## 2H-CuGaO2 (P63/mmc)
RPA@r2SCAN results
formation enthalpy: -1.58 eV per atom

## LiZn2InO4 (I-42m)
PBEsol results
bulk modulus K: 103 GPa

## monoclinic PbHg₂ZnSe₄ (Pm)
B1WC results
theoretical E_gap: 1.02 eV

## rhombohedral LiRuBr₆ (R3̄)
PBEsol results
remark: not the ground state; doubtful
average volume per atom: 23.9 Å³/atom

## tetragonal NaCu₂AsTe₄ (I4̄2m)
HSE03 results
theoretical min. direct gap: 0.931 eV
directionally averaged hole effective mass (harmonic mean): 0.547 m₀

## MnP-type WP (Pnma)
r²SCAN results
density of states within about 0.2 eV of the Fermi energy: 0.366 states/eV per atom

## InGaTe (P3m1)
HISS+SOC results
average volume per atom: 28.1 Å³/atom

## monoclinic Cu₂CdGeSe₃Te (Cm), uniaxially strained by -1% along [010]
HSE06 results
average volume per atom: 24.6 Å³/atom

## YScPt4Zn6 (Immm)
HSEsol results
theoretical E_gap: 0.00 eV

## rhombohedral CsAcSe₂ (R3̄m)
r2SCAN+D3(BJ)-ATM results
theoretical E_gap: 2.76 eV

## CdGaSbTe (R3m)
PBEsol results
formation enthalpy: -0.22 eV per atom

## damiaoite (PtIn₂)
r2SCAN+SOC results
density of states within about 0.2 eV of the Fermi energy: 0.369 states/eV per atom
⟨vF⟩: 11.36 10⁵ m/s

## SrCu2S2 (I4/mmm)
PBEsol results
theoretical E_gap: 0.90 eV

## monoclinic CsNaH₄N₂ (Pm)
HSE12 results
theoretical E_gap: 3.20 eV

## SrAl2O4 (P6322)
HSE06 results
formation enthalpy: -3.12 eV per atom
experiment: SrAl2O4 (P21): formation enthalpy -2325 kJ/mol, or -3.442 eV/atom (298 K, Barin's thermochemical tables)

## monoclinic K₆Ag₂IBr₃ (C2)
rev-vdW-DF2 results
electron effective mass: 0.65 m₀

## Hf2VAu (P4/mmm)
PBEsol results
electrical resistivity at 300 K: 35.8 μΩ-cm

## monoclinic Bi₄Se₃STe₂ (Pm)
rVV10 results
average volume per atom: 31.4 Å³/atom

## monoclinic Cu₂GeSTe₂ (Cm)
r2SCAN+D3(BJ)-ATM results
density of states within about 0.4 eV of the Fermi energy: 0.282 states/eV per atom

## trigonal RbKZn₂Sb₂ (P3̄m1)
PBEsol results
formation enthalpy: -0.36 eV per atom

## rhombohedral Hf₂ZnN (R3̄m)
r²SCAN results
ρλ figure of merit for basal-plane transport: 14.09 10⁻¹⁶ Ω m²
ρ0 × λ (∥ c): 22.13 10⁻¹⁶ Ω m²

## monoclinic Lu₂TaBiO₈ (C2)
PBEsol results
remark: without LO-TO splitting
top zone-centre optical mode: 772 cm⁻¹

## TiNbN2 (Pmm2)
RPA@r2SCAN results
formation enthalpy: -1.29 eV per atom

## orthorhombic Sc₂Co₃PtAg₂ (Fmmm)
LDA results
magnetic moment: 0.31 μB per atom